Computed values

PBEsol gives tetragonal PTO (P4mm) (+2.4% uniaxial strain along [100]) a volume of 12.6 Å³/atom. When unstrained PbTiO3 (P4mm) is measured, the volume is 12.67 Å³/atom (158 K, diffraction).